Calculated properties

- Al₂CaTe₄, film with its surfaces parallel to the (100) planes, roughly 12 angstroms thick, using the ordered phase's crystallographic axes, outermost tellurium atoms replaced by selenium: hybrid DFT (HSE06) computed E_gap 2.61 eV
- Cd₃BeTe₄ (I4̄2m), (1 0 0)-oriented surface, 12.5 Å thick: HSEsol computed E_gap 1.44 eV
- Sc₃Ca₂Li₃ (Amm2): DFT (PBEsol) computed E_gap 0.00 eV
- TiCr₂Ag₂Se₆ (P3̄1m), (101̄0)-oriented surface, 10.8 Å thick: HSEsol computed E_gap 0.69 eV
- Ga₃SeS₂ (Cm), two-dimensional (2D) nanosheet, 1 ML: HISS computed E_gap 3.67 eV
- NiIrO₄, film with its surfaces parallel to the (010) planes, film thickness ca. 12 Å, Miller indices {110} referred to the underlying tetragonal lattice: hybrid DFT (HSE06) computed E_gap 0.00 eV
- Ru₅W (P6̄2m), (101̄0)-oriented surface, 8.2 Å thick: HSE12s computed E_gap 0.00 eV
- CuCa₂O₃ (Immm): DFT (PBEsol) computed E_gap 0.00 eV; vs experiment: band gap = 1.7 eV (electron spectroscopy)
- PdLa₂O₂ (I4/mmm), (1 0 0)-oriented surface, 3.9 Å thick: HISS computed E_gap 1.55 eV
- Ga₂TeS (Cm): r2SCAN+D3(BJ) computed E_gap 0.96 eV
- Cu₃LaP₂ (C2/m), (1 0 0)-oriented surface, 19.8 Å thick: SOGGA computed E_gap 0.00 eV
- 1T-ZrS₂: evGW0@r2SCAN computed E_gap 1.91 eV; vs experiment: band gap = 1.68 eV (1T octahedral layered)
- Cu₅Ni (Amm2), (0 1 0)-oriented surface, 6.3 Å thick: hybrid DFT (HSE06) computed E_gap 0.00 eV
- Y₈C₄Bi (C2/m): hybrid DFT (HSE06) computed E_gap 0.00 eV
- AlAgCo₂ (P3m1), (112̄0)-oriented surface, 4.0 Å thick: DFT (r2SCAN) computed E_gap 0.00 eV
- PtNi5Al6 (Cmmm), (010) surface, 12.3 Å film: hybrid DFT (HSE06) computed E_gap 0.00 eV